Simulation summary

We ran r²SCAN+rVV10 on the (100) surface of YCoSn in Pnma (10.8 Å film) and found that its calculated band gap is 0.00 eV.

We ran HSE06 on Na2CdSTe (11-20) in P3m1, trigonal (11.4 Å film) and found that its calculated band gap is 2.47 eV.

When Hf6MnZn5 (001) in Immm, orthorhombic (20.5 Å film) is calculated with HISS, the calculated band gap is 0.00 eV.

When LaPdAs in P63/mmc is calculated with HSE06, the calculated band gap is 0.00 eV.

When Hf6B3N2 in C2/m is calculated with HSE06, the calculated band gap is 0.00 eV.

We ran r2SCAN on MnFePt2Ni7 in Cm and found that its calculated band gap is 0.00 eV.

When Y4SnTe4 in C2/m, monoclinic is calculated with HSE06, the calculated band gap is 0.00 eV.

We ran HSE06 on Ir5CoAl4 (110) in P4/mmm, tetragonal (8.4 Å film) and found that its calculated band gap is 0.00 eV.

We ran HSE06 on a thin film exposing the (101) face of Au2SiTe4 (about 10 Å thick (on the ordered crystal's own axes)) and found that its calculated band gap is 0.00 eV.

When Sr4Sb2O (100) in I4mm, tetragonal (9.9 Å film) is calculated with r2SCAN, the calculated band gap is 0.59 eV.

When LaRh2Si2N (100) in I4/mmm, tetragonal (4.0 Å film) is calculated with HSE06, the calculated band gap is 0.00 eV.

When the (100) surface of Au6CuIn2 in P42/mnm (8.8 Å film) is calculated with AM05, the calculated band gap is 0.00 eV.

When LaSbO4 (001) in C2/c, monoclinic (6.1 Å film) is calculated with HSE06, the calculated band gap is 3.76 eV.

When the (11-20) surface of Y2SSeH2 in P-3m1 (5.6 Å film) is calculated with HSE06, the calculated band gap is 2.61 eV.

We ran HSE06 on Ga3AlN4 in R3m, rhombohedral and found that its calculated band gap is 3.44 eV. Measurements on Ga3AlN4 (alloy, P63mc) find a band gap of 3.95 eV (film, 106 nm, 300 K, spectroscopic ellipsometry).

When Ru is calculated with HSE06, the calculated band gap is 0.00 eV. In the lab, it shows a band gap of 0 eV (a metal, no gap).